{"compound": "tetragonal Zr3Al2", "space_group": "P42/mnm", "method": "a learned potential, on a structure that the potential relaxed and DFT didn't", "V_MLIP (MLIP-relaxed geometry, not DFT-relaxed) [Å³ per atom]": 20.17, "ΔEf with both energy and relaxation from an ML potential instead of DFT [eV per atom]": -0.430, "ML-potential decomposition energy (negative if stable, structure relaxed by the potential and not by DFT) [meV per atom]": 21, "experimental value": "formation enthalpy = -245 kJ/mol (tetragonal Al2Zr3 type (tP20), 298 K, solution calorimetry in liquid Al)"}
{"compound": "tetragonal TmSbO", "space_group": "P4/nmm", "method": "a learned potential, on a structure that the potential relaxed and DFT didn't", "V_MLIP (MLIP-relaxed geometry, not DFT-relaxed) [Å³ per atom]": 19.50, "ΔEf with both energy and relaxation from an ML potential instead of DFT [eV per atom]": -2.416, "ML-potential decomposition energy (negative if stable, structure relaxed by the potential and not by DFT) [meV per atom]": 58}
{"compound": "cubic Bi2O3 (bismuth trioxide)", "space_group": "I-43d", "method": "a learned potential, on a structure that the potential relaxed and DFT didn't", "V_MLIP (MLIP-relaxed geometry, not DFT-relaxed) [Å³ per atom]": 20.61, "ΔEf with both energy and relaxation from an ML potential instead of DFT [eV per atom]": -1.012, "ML-potential decomposition energy (negative if stable, structure relaxed by the potential and not by DFT) [meV per atom]": 170, "experimental value": "Bi2O3 (P-421c): volume = 16.91 Å³/atom (diffraction); Bi2O3 (monoclinic, P21/c): formation enthalpy = -574 kJ/mol (298 K)"}
{"compound": "cubic Au2Cd3", "space_group": "P4132", "method": "a learned potential, on a structure that the potential relaxed and DFT didn't", "V_MLIP (MLIP-relaxed geometry, not DFT-relaxed) [Å³ per atom]": 18.85, "ΔEf with both energy and relaxation from an ML potential instead of DFT [eV per atom]": -0.140, "ML-potential decomposition energy (negative if stable, structure relaxed by the potential and not by DFT) [meV per atom]": 56}
{"compound": "tetragonal Ta5BeGe2", "space_group": "I4/mcm", "method": "a learned potential, on a structure that the potential relaxed and DFT didn't", "V_MLIP (MLIP-relaxed geometry, not DFT-relaxed) [Å³ per atom]": 15.99, "ΔEf with both energy and relaxation from an ML potential instead of DFT [eV per atom]": -0.319, "ML-potential decomposition energy (negative if stable, structure relaxed by the potential and not by DFT) [meV per atom]": 97}
{"compound": "tetragonal La4As3", "space_group": "I4/mmm", "method": "a learned potential, on a structure that the potential relaxed and DFT didn't", "V_MLIP (MLIP-relaxed geometry, not DFT-relaxed) [Å³ per atom]": 28.83, "ΔEf with both energy and relaxation from an ML potential instead of DFT [eV per atom]": -1.474, "ML-potential decomposition energy (negative if stable, structure relaxed by the potential and not by DFT) [meV per atom]": 34}
{"compound": "Sc2Ti2N3", "space_group": "Cmmm", "method": "a learned potential, on a structure that the potential relaxed and DFT didn't", "V_MLIP (MLIP-relaxed geometry, not DFT-relaxed) [Å³ per atom]": 11.79, "ΔEf with both energy and relaxation from an ML potential instead of DFT [eV per atom]": -1.739, "ML-potential decomposition energy (negative if stable, structure relaxed by the potential and not by DFT) [meV per atom]": 47}
{"compound": "tetragonal NbWO4", "space_group": "I-4m2", "method": "a learned potential, on a structure that the potential relaxed and DFT didn't", "V_MLIP (MLIP-relaxed geometry, not DFT-relaxed) [Å³ per atom]": 11.10, "ΔEf with both energy and relaxation from an ML potential instead of DFT [eV per atom]": -2.277, "ML-potential decomposition energy (negative if stable, structure relaxed by the potential and not by DFT) [meV per atom]": 160}
{"compound": "hexagonal Pd3GaI2", "space_group": "P63/mmc", "method": "a learned potential, on a structure that the potential relaxed and DFT didn't", "V_MLIP (MLIP-relaxed geometry, not DFT-relaxed) [Å³ per atom]": 21.63, "ΔEf with both energy and relaxation from an ML potential instead of DFT [eV per atom]": -0.352, "ML-potential decomposition energy (negative if stable, structure relaxed by the potential and not by DFT) [meV per atom]": 149}
{"compound": "triclinic Mg5Al6O14", "space_group": "P-1", "method": "a learned potential, on a structure that the potential relaxed and DFT didn't", "V_MLIP (MLIP-relaxed geometry, not DFT-relaxed) [Å³ per atom]": 9.27, "ΔEf with both energy and relaxation from an ML potential instead of DFT [eV per atom]": -3.329, "ML-potential decomposition energy (negative if stable, structure relaxed by the potential and not by DFT) [meV per atom]": 50}
{"compound": "rhombohedral Nb5C4O", "space_group": "R-3m", "method": "a learned potential, on a structure that the potential relaxed and DFT didn't", "V_MLIP (MLIP-relaxed geometry, not DFT-relaxed) [Å³ per atom]": 11.10, "ΔEf with both energy and relaxation from an ML potential instead of DFT [eV per atom]": -0.930, "ML-potential decomposition energy (negative if stable, structure relaxed by the potential and not by DFT) [meV per atom]": 97}
{"compound": "orthorhombic Ho2BeAl2B7", "space_group": "Amm2", "method": "a learned potential, on a structure that the potential relaxed and DFT didn't", "V_MLIP (MLIP-relaxed geometry, not DFT-relaxed) [Å³ per atom]": 10.34, "ΔEf with both energy and relaxation from an ML potential instead of DFT [eV per atom]": -0.468, "ML-potential decomposition energy (negative if stable, structure relaxed by the potential and not by DFT) [meV per atom]": 37}
{"compound": "hexagonal Ca2CuSiS", "space_group": "P63/mmc", "method": "a learned potential, on a structure that the potential relaxed and DFT didn't", "V_MLIP (MLIP-relaxed geometry, not DFT-relaxed) [Å³ per atom]": 21.25, "ΔEf with both energy and relaxation from an ML potential instead of DFT [eV per atom]": -1.171, "ML-potential decomposition energy (negative if stable, structure relaxed by the potential and not by DFT) [meV per atom]": 43}
{"compound": "rhombohedral Zn2Pt3Se8", "space_group": "R-3m", "method": "a learned potential, on a structure that the potential relaxed and DFT didn't", "V_MLIP (MLIP-relaxed geometry, not DFT-relaxed) [Å³ per atom]": 21.29, "ΔEf with both energy and relaxation from an ML potential instead of DFT [eV per atom]": -0.415, "ML-potential decomposition energy (negative if stable, structure relaxed by the potential and not by DFT) [meV per atom]": 154}
{"compound": "cubic NaSrCrMoO6", "space_group": "F-43m", "method": "a learned potential, on a structure that the potential relaxed and DFT didn't", "V_MLIP (MLIP-relaxed geometry, not DFT-relaxed) [Å³ per atom]": 11.39, "ΔEf with both energy and relaxation from an ML potential instead of DFT [eV per atom]": -2.446, "ML-potential decomposition energy (negative if stable, structure relaxed by the potential and not by DFT) [meV per atom]": 84}
{"compound": "RhBe8", "space_group": "I4/mmm", "method": "a learned potential, on a structure that the potential relaxed and DFT didn't", "V_MLIP (MLIP-relaxed geometry, not DFT-relaxed) [Å³ per atom]": 8.63, "ΔEf with both energy and relaxation from an ML potential instead of DFT [eV per atom]": -0.142, "ML-potential decomposition energy (negative if stable, structure relaxed by the potential and not by DFT) [meV per atom]": 108}
{"compound": "Li2HfV6N9", "space_group": "P63/mcm", "method": "a learned potential, on a structure that the potential relaxed and DFT didn't", "V_MLIP (MLIP-relaxed geometry, not DFT-relaxed) [Å³ per atom]": 8.79, "ΔEf with both energy and relaxation from an ML potential instead of DFT [eV per atom]": -1.113, "ML-potential decomposition energy (negative if stable, structure relaxed by the potential and not by DFT) [meV per atom]": 52}
{"compound": "tetragonal V6W3Zn", "space_group": "P4/mmm", "method": "a learned potential, on a structure that the potential relaxed and DFT didn't", "V_MLIP (MLIP-relaxed geometry, not DFT-relaxed) [Å³ per atom]": 14.24, "ΔEf with both energy and relaxation from an ML potential instead of DFT [eV per atom]": -0.028, "ML-potential decomposition energy (negative if stable, structure relaxed by the potential and not by DFT) [meV per atom]": 33}
{"compound": "K2Mg2GeSbS2", "space_group": "P-4m2", "method": "a learned potential, on a structure that the potential relaxed and DFT didn't", "V_MLIP (MLIP-relaxed geometry, not DFT-relaxed) [Å³ per atom]": 28.67, "ΔEf with both energy and relaxation from an ML potential instead of DFT [eV per atom]": -0.711, "ML-potential decomposition energy (negative if stable, structure relaxed by the potential and not by DFT) [meV per atom]": 397}
{"compound": "rhombohedral ZnVPN4", "space_group": "R3", "method": "a learned potential, on a structure that the potential relaxed and DFT didn't", "V_MLIP (MLIP-relaxed geometry, not DFT-relaxed) [Å³ per atom]": 11.86, "ΔEf with both energy and relaxation from an ML potential instead of DFT [eV per atom]": -0.439, "ML-potential decomposition energy (negative if stable, structure relaxed by the potential and not by DFT) [meV per atom]": 229}
{"compound": "orthorhombic VRhB3", "space_group": "Cmcm", "method": "a learned potential, on a structure that the potential relaxed and DFT didn't", "V_MLIP (MLIP-relaxed geometry, not DFT-relaxed) [Å³ per atom]": 8.57, "ΔEf with both energy and relaxation from an ML potential instead of DFT [eV per atom]": -0.550, "ML-potential decomposition energy (negative if stable, structure relaxed by the potential and not by DFT) [meV per atom]": 39}
{"compound": "orthorhombic TaReB2", "space_group": "Amm2", "method": "a learned potential, on a structure that the potential relaxed and DFT didn't", "V_MLIP (MLIP-relaxed geometry, not DFT-relaxed) [Å³ per atom]": 10.52, "ΔEf with both energy and relaxation from an ML potential instead of DFT [eV per atom]": -0.480, "ML-potential decomposition energy (negative if stable, structure relaxed by the potential and not by DFT) [meV per atom]": 132}
{"compound": "tetragonal TaF4 (tantalum(IV) fluoride)", "space_group": "I4/mmm", "method": "a learned potential, on a structure that the potential relaxed and DFT didn't", "V_MLIP (MLIP-relaxed geometry, not DFT-relaxed) [Å³ per atom]": 13.25, "ΔEf with both energy and relaxation from an ML potential instead of DFT [eV per atom]": -3.072, "ML-potential decomposition energy (negative if stable, structure relaxed by the potential and not by DFT) [meV per atom]": 128}
{"compound": "tetragonal Nb6PbTe", "space_group": "P4/nmm", "method": "a learned potential, on a structure that the potential relaxed and DFT didn't", "V_MLIP (MLIP-relaxed geometry, not DFT-relaxed) [Å³ per atom]": 19.71, "ΔEf with both energy and relaxation from an ML potential instead of DFT [eV per atom]": -0.104, "ML-potential decomposition energy (negative if stable, structure relaxed by the potential and not by DFT) [meV per atom]": 36}